Task: estimate the DFT (r2SCAN) result for a Cd-for-Ag substitution (Cd_Ag) in silver nitrate (R3c, No. 161) (25% Cd doping).
Answer: calculated widest gap near the Fermi level 0.876 eV and calculated gap between filled and empty levels 0.000 eV

Task: estimate the hybrid DFT (HSE06) result for a neutral Nb monovacancy (V_Nb) (4-fold site) in Nb₂O₈ScY (P2, No. 3) (24 atoms per supercell).
Answer: calculated widest gap near the Fermi level 1.790 eV, calculated gap between filled and empty levels 0.265 eV, net spin moment of the cell 5 μB and largest spin moment on one atom 0.938 μB

Q: What does DFT (PBE) give for Ge substituting for Ga in Al3GaP4 (P-43m) (1 in 4) (remark: doubtful: the moment doesn't fit the electron count, so bands are partly filled on this k-mesh)?
A: The calculated widest gap near the Fermi level is 1.173 eV and the calculated gap between filled and empty levels is 0.000 eV.

Q: What does hybrid DFT (HSE06) give for a neutral B vacancy in AlBNP (P-6m2) (under +1.5% of biaxial strain in the (0001) plane (on the ordered crystal's own axes), 48-atom cell)?
A: The calculated widest gap near the Fermi level is 0.516 eV, the calculated gap between filled and empty levels is 0.205 eV, the net spin moment of the cell is 3 μB and the largest spin moment on one atom is 0.315 μB.

Task: estimate the hybrid DFT (HSE06) result for tungsten disulfide (P6₃/mmc, No. 194) (remark: doubtful: the step to a band edge, which was taken from another method's bands, may not hold here).
Answer: calculated widest gap near the Fermi level 1.477 eV and calculated gap between filled and empty levels 1.477 eV
In the lab, it shows a band gap of 1.35 eV (2H, single crystal, 300 K, indirect, optical absorption).

Task: estimate the DFT (LDA) result for a neutral Se monovacancy (V_Se) in ordered AlSe₀.₅S₀.₅ (P6̄m2, No. 187) (32 atoms per supercell).
Answer: calculated widest gap near the Fermi level 0.761 eV and calculated gap between filled and empty levels 0.761 eV

Task: estimate the DFT (PBE) result for O substituting for N (site 4 of 4) in ScInN2 (P2/m) (1 in 12).
Answer: calculated widest gap near the Fermi level 1.229 eV and calculated gap between filled and empty levels 0.000 eV

Task: estimate the revTPSS result for an In-for-Si substitution (In_Si) (4-fold site) in ordered Ge₁.₅Si₁.₅N₄ (Imm2, No. 44) (1/6 substitution).
Answer: calculated widest gap near the Fermi level 2.283 eV and calculated gap between filled and empty levels 0.000 eV

Task: estimate the DFT (LDA) result for a Tl-for-Cd substitution (Tl_Cd) in CdMgO₆Sn₂ (R3, No. 146) (1/4 substitution).
Answer: calculated widest gap near the Fermi level 1.155 eV and calculated gap between filled and empty levels 0.000 eV

Task: estimate the hybrid DFT (HSE06) result for an As-for-P substitution (As_P) (site 1 of 5) in ordered In₀.₈Al₀.₂P (Cm, No. 8) (1/15 substitution).
Answer: calculated widest gap near the Fermi level 1.503 eV and calculated gap between filled and empty levels 1.503 eV
In the lab, In0.8Al0.2P (P63mc) shows a band gap of 1.8 eV (nanostructure, 300 K, broad cathodoluminescence peak assigned to the shell).

Task: estimate the PBE+D3(BJ) result for Ga substituting for Cd in H2CdO2 (P-3m1) (1 in 9).
Answer: calculated widest gap near the Fermi level 1.634 eV and calculated gap between filled and empty levels 0.000 eV
In experiments on H2CdO2 (P-3m1), the band gap is 4.45 eV (nanostructure, 40 nm, optical absorption).

Task: estimate the hybrid DFT (HSE06) result for a S-for-Se substitution (S_Se) (next to 3 Sn) in Se₈Sn₃Zr (P3̄m1, No. 164) (1/24 substitution).
Answer: calculated widest gap near the Fermi level 0.709 eV and calculated gap between filled and empty levels 0.709 eV

Task: estimate the DFT (PBE) result for neutral antisite Sn on the Na sublattice (Sn_Na) (site 1 of 6) in Na₆O₈SnW (P2, No. 3) (32 atoms per supercell).
Answer: calculated widest gap near the Fermi level 0.774 eV and calculated gap between filled and empty levels 0.000 eV

Q: What does HSE06@PBE give for strontium dialuminate (C2/c, No. 15)?
A: The calculated widest gap near the Fermi level is 5.588 eV and the calculated gap between filled and empty levels is 5.588 eV.
Experiment gives SrAl4O7 (C2/c) an optical gap of 5.11 eV (powder, doped with 15% Dy3+, combustion synthesis, UV absorption).

Q: What does mBJ give for Cd₂STe₂Zn (P3m1, No. 156)?
A: The calculated widest gap near the Fermi level is 1.483 eV and the calculated gap between filled and empty levels is 1.483 eV.

Task: estimate the DFT (r2SCAN) result for Al4BAs5 (Cm).
Answer: calculated widest gap near the Fermi level 0.637 eV and calculated gap between filled and empty levels 0.637 eV